Computed values

formula & symmetry & system & experiment & functional & result \\
\hline
orthorhombic Li$_2$ZnSnS$_4$ (lithium zinc tin sulfide) & Pmn2$_1$, orthorhombic & - & Li2ZnSnS4 (Pc): band gap = 2.87 eV (powder, diffuse reflectance) & DFT-HSE06 & theoretical E$_g$ 3.03 eV \\
Al7Ta16NbO48 & Cmmm & - & - & DFT-r2SCAN & ΔE$_f$ -3.03 eV/atom \\
tetragonal ordered Sc$_9$Co$_4$Ga$_2$Ge$_{0.5}$Si$_{0.5}$ & P4/mmm, tetragonal & neutral vacant Sc site & - & DFT-r2SCAN & change in net magnetic moment per vacancy -2.69 Bohr magnetons \\
trigonal ordered NbSe$_{0.25}$S$_{1.75}$ & P$\bar{3}$m1, trigonal & - & - & r2SCAN+rVV10 & bulk modulus B 50 GPa \\
monoclinic Cu$_2$V$_4$O$_9$ (copper vanadium oxide) & C2/c, monoclinic & - & - & r2SCAN+U & net spin moment 0.27 μB per atom \\
tetragonal As$_{16}$Cu$_2$MoSn$_7$Zn$_6$ & P$\bar{4}$, tetragonal & - & - & r2SCAN+rVV10 & ΔE$_f$ -0.13 eV/atom \\
triclinic Sr$_3$Ru$_8$O$_{16}$ (strontium ruthenium oxide) & P$\bar{1}$, triclinic & - & - & DFT-r2SCAN & bulk modulus B 108 GPa \\
cubic Zr$_3$Ni$_6$Si$_2$ (zirconium nickel silicide) & Im$\bar{3}$m, cubic & - & - & DFT-r2SCAN & cell volume per atom 13.6 Å3/atom \\